Computed values

With HISS, we obtain for Se1 Te2 Zn3 [Imm2] a calculated band gap of 2.46 eV.
With GLLB-SC, we obtain for Se2 Si1 [I-42d] a calculated band gap of 4.17 eV. In the lab, Se2 Si1 (phase not stated) shows a band gap of 2.4 eV.
With PBEsol+DMFT, we obtain for Au1 Rh1 Zn1 Zr1 [I-4m2] a calculated band gap of 0.00 eV.
Calculations on Ba2 La2 O2 S3 [C2/m] with HISS yield a calculated band gap of 3.62 eV.
Calculations on Al4 Cu2 Rh1 [R-3m] with HSE06 yield a calculated band gap of 0.00 eV.
Calculations on As2 C2 Mo1 Ti3 [P3m1] with HSE06 yield a calculated band gap of 0.00 eV.
Calculations on Co1 Hf1 Ni1 Si3 [R3m] (at 4 gigapascals) with WC yield a calculated band gap of 0.00 eV.
Calculations on t-HfO2 (shear strain of +1.8% between the [001] and [110] directions) with M06-2X yield a calculated band gap of 9.30 eV. In experiments on unstrained HfO2 (monoclinic, P21/c), the band gap is 5.8 eV.
Calculations on Al1 As2 Ga2 N1 [I-4m2] with HSE06 yield a calculated band gap of 0.71 eV.
With PBEsol, we obtain for O12 Sc6 W1 [R-3] a calculated band gap of 3.22 eV.
With DD-RSH-CAM, we obtain for Br1 I1 Sr1 [C2/m] a calculated band gap of 6.52 eV. Measurements on Br1 I1 Sr1 (Pnma) find an optical gap of 5.7 eV (78 K).
With HSE06, we obtain for YIn2AlN4 [Pm] a calculated band gap of 1.86 eV.
Calculations on Ca1 H6 Mg2 [P4/mmm] (constrained to the SrMg2H6 lattice) with LAK yield a calculated band gap of 3.08 eV.
Calculations on Ga2 Li2 Se3 Te1 [C2] ((010) in-plane biaxial strain of -1%) with r²SCAN yield a calculated band gap of 2.51 eV.
Calculations on O2 Sb1 Y2 [I4/mmm] with WC yield a calculated band gap of 0.00 eV.
With HSE06, we obtain for In1 N2 Y1 [I4_1/amd] (constrained to the ScInN2 lattice) a calculated band gap of 2.81 eV.
Calculations on 1T-PdSe2 [P-3m1] (at 20 gigapascals) with rev-vdW-DF2 yield a calculated band gap of 0.00 eV. Experiment gives PdSe2 (Pbca) at ambient pressure a band gap of 0.4 eV (powder, resistivity).
Calculations on VTaRh6 [P4/mmm] with HSEsol yield a calculated band gap of 0.00 eV.
Calculations on S5 Te1 Zr3 [P3m1] (ε_[11-20] = +3%, uniaxial) with rVV10 yield a calculated band gap of 0.00 eV.
With HSE06, we obtain for ordered In1.5Al0.5Te3 [R3] a calculated band gap of 0.00 eV.
With LDA, we obtain for As2 La6 Sb1 Te3 [C2/m] a calculated band gap of 0.00 eV.
With PBEsol+DMFT, we obtain for Ni1 Pd4 [C2/m] a calculated band gap of 0.00 eV.
With PBEsol+DMFT, we obtain for Rh1 Sc2 Zn1 [Fm-3m] a calculated band gap of 0.00 eV.
Calculations on C1 Mo2 Si2 Y1 [P4/mmm] with HSE06 yield a calculated band gap of 0.00 eV.